GeCrTe3 (R-3) | DFT-LDA | largest single-site spin moment (m$_{max}$) 3.426 μB [experimental value: ordered moment = 3 μB (layered van der Waals crystal, ferromagnetic, single crystal, for Cr, 10 K, magnetization)]
Mg$_{16}$O$_{15}$N (Im$\bar{3}$m) | WC | largest single-site spin moment (m$_{max}$) 0.516 μB
Ba2Mn2OSe2F2 (I4/mmm), (100) surface, 6.4 Å film | DFT (PBEsol) (remark: doubtful) | largest single-site spin moment (m$_{max}$) 3.540 μB
MnHfO$_{3}$ (R3c) | DFT-LDA | largest single-site spin moment (m$_{max}$) 3.766 μB
NaCrSe$_{2}$, (11$\bar{2}$0)-oriented film, approximately 8 Å thick, indexed in the ordered unit cell, with Ag on the outermost Na sites | DFT (PBE) | largest single-site spin moment (m$_{max}$) 2.859 μB
Sr2CoMnO5 (P4/mmm) | DFT (PBE) | largest single-site spin moment (m$_{max}$) 2.978 μB
Li$_{4}$Nb$_{3}$Mn$_{3}$Te$_{2}$O$_{16}$ (Cm) | PBEsol+U (remark: not the ground state) | largest single-site spin moment (m$_{max}$) 4.602 μB
TiNbO$_{4}$ (I$\bar{4}$m2) | HSE06 hybrid DFT | largest single-site spin moment (m$_{max}$) 0.455 μB
elpasolite Rb$_{2}$NaCoF$_{6}$ | DFT (PBE) | largest single-site spin moment (m$_{max}$) 3.098 μB
Al$_{2}$O$_{3}$ (R$\bar{3}$), $\mathrm{N_{O}}$ center, substitution level 1/24 | r2SCAN meta-GGA (remark: doubtful) | largest single-site spin moment (m$_{max}$) 0.543 μB
NiNbO4 (P2/c), (001) surface, 9.9 Å film | r2SCAN meta-GGA | largest single-site spin moment (m$_{max}$) 0.856 μB
GeSi$_{11}$ (Cm), $\mathrm{V_{Si}}^{0}$ center (site 9 of 11), supercell size: 36 atoms | HSE06 hybrid DFT | largest single-site spin moment (m$_{max}$) 0.202 μB